Computed values

Al₆Nb₂Pt₃Ta in Cmmm, no. 65
functional: AM05
remark: doubtful: the cell and its end members may not have kept one structure
energy of mixing from NbPtAl2 and TaPtAl2 in the P4/mmm structure: 0.935 meV/atom

AlNaO₄Zn₂ in I4̄2m, no. 121
functional: PBEsol
formation energy: -2.00 eV/atom

Au₂RhZn₃ in P4/mmm, no. 123
functional: MACE-MPA-0 (machine-learned potential)
elastic constant C44: 53.34 GPa
Poisson's ratio (Hill average): 0.393
longitudinal speed of sound in a polycrystal: 3.670 km/s
transverse speed of sound in a polycrystal: 1.543 km/s
elastic Debye temperature: 209.0 K

CdK₂S₄Sn in I4̄, no. 82, at 2 GPa
functional: r2SCAN
lattice constant a: 7.263 Å
lattice constant c: 8.091 Å
density: 3.405 g/cm³
mean distance to the nearest neighbour: 2.593 Å
shortest distance from Cd to its first shell of neighbours: 2.513 Å
longest distance from Cd to its first shell of neighbours: 2.513 Å
measured: CdK2S4Sn (monoclinic) at ambient pressure: density 3.209 g/cm³ (X-ray density)

B₂Ba₂CaO₂Se₄ in P1̄, no. 2
functional: PBEsol
shear modulus (Hill average): 18.73 GPa
Young's modulus (Hill average): 47.33 GPa
Poisson's ratio (Hill average): 0.264
longitudinal speed of sound in a polycrystal: 3.584 km/s
transverse speed of sound in a polycrystal: 2.030 km/s

Ag₂AlCu₂ in I4/mmm, no. 139
functional: LDA+SOC
density of states within about 0.2 eV of the Fermi level: 0.254 states/eV per atom

Al₃GdSn in I4mm, no. 107
functional: PBEsol
elastic constant C44: -16.28 GPa
largest spin moment on one atom: 6.954 μB

HgMg₃Te₄ in P4̄3m, no. 215
functional: HSE06
calculated band gap: 1.95 eV

LaOsSi₃ in I4mm, no. 107
functional: WC
density of states within about 0.2 eV of the Fermi level: 0.368 states/eV per atom

CuGe₃La in I4mm, no. 107
functional: HSE06
formation energy: -0.45 eV/atom

In₂Ni₂Te in P6̄m2, no. 187
functional: LDA
magnetic moment: 0.05 μB/atom

CuF₅Fr₂ in P4/mmm, no. 123
functional: optB86b-vdW
density of states within about 0.2 eV of the Fermi level: 0.458 states/eV per atom
spin polarisation near the Fermi level: 80.28 %
largest spin moment on one atom: 0.483 μB

As₂Ba₂CuNi in P6̄m2, no. 187
functional: PBEsol
remark: doubtful
resistivity at 300 K: 36.6 μΩ cm

Ta2Nb2CN3 in Pmm2
functional: PBEsol
bulk modulus: 335 GPa

Ag₄Au₃Bi₄Cu in I4̄2m, no. 121
functional: HSE06
calculated band gap: 0.00 eV

Mo₂NbV in Fm3̄m, no. 225
functional: mBEEF
volume: 15.3 Å³/atom

HLaS₂ in P2₁/m, no. 11
functional: r2SCAN
formation energy: -1.66 eV/atom

AuBiSr in I4₁md, no. 109
functional: r2SCAN+D3(BJ)
volume: 30.3 Å³/atom
measured: AuBiSr (P63/mmc): volume 28.80 Å³/atom (diffraction)

Au₂GaLuS₄ in I4̄, no. 82
functional: r2SCAN
density: 6.916 g/cm³
mean distance to the nearest neighbour: 2.376 Å
lattice constant a: 5.625 Å
lattice constant c: 11.64 Å
mean distance from the Au site to its 4 nearest neighbours: 2.517 Å

NiRuZnZr in Pmmm, no. 47
functional: PBEsol
Poisson's ratio (Hill average): 0.320
longitudinal speed of sound in a polycrystal: 5.521 km/s
transverse speed of sound in a polycrystal: 2.840 km/s
elastic Debye temperature: 390.9 K

HfPtSi in F4̄3m, no. 216
functional: PBE0
calculated smallest direct gap: 3.527 eV

Ag₂Br₂Cl₄Hf in C2/m, no. 12
functional: HSE06+D3
calculated band gap: 3.69 eV

Ta4Pt3 in P6/mmm
functional: TPSS
volume: 16.8 Å³/atom

Sc₂Se₂Te in Immm, no. 71, (100) biaxial strain, ε = +1.5%
functional: PBEsol
volume: 26.4 Å³/atom

AlCuRh₂ in I4/mmm, no. 139, lattice fixed to that of Pt₂CuAl
functional: PBEsol
lowest optical phonon at the zone centre (negative if imaginary): 115.0 cm⁻¹

Mg₂O₆ScW in C2/m, no. 12
functional: r2SCAN
volume: 11.0 Å³/atom

InO₆Y₃ in R3, no. 146
functional: r2SCAN
volume: 14.1 Å³/atom

Pt₂ScZn₃ in P6/mmm, no. 191, (0001) biaxial strain, ε = +0.5%
functional: HISS
density of states within about 0.2 eV of the Fermi level: 0.483 states/eV per atom
energy relative to the unstrained cell: 0.452 meV/atom
mean in-plane stress, positive in tension: 1.025 GPa

Mg4HgO5 in I4/m
functional: PET-MAD-S 1.6 (machine-learned potential)
elastic constant C44: 104.6 GPa
Poisson's ratio (Hill average): 0.255
longitudinal speed of sound in a polycrystal: 6.601 km/s
transverse speed of sound in a polycrystal: 3.788 km/s
elastic Debye temperature: 572.0 K

B1 OZn, -1.5% [111] uniaxial strain, lateral dimensions fixed
functional: PBEsol+D4
remark: without LO-TO splitting
highest zone-center phonon: 259 cm-1
measured: unstrained OZn (P63mc): highest zone-centre phonon 551.7 cm⁻¹ (single crystal, 10 K, inelastic neutron scattering)

CoTi₂ in I4/mcm, no. 140, lattice fixed to that of Zr₂Co
functional: MACE-MPA-0 (machine-learned potential)
remark: without LO-TO splitting
highest zone-center phonon: 186 cm-1

C₄Mo₃W in Cm, no. 8
functional: PBEsol
formation energy: 0.24 eV/atom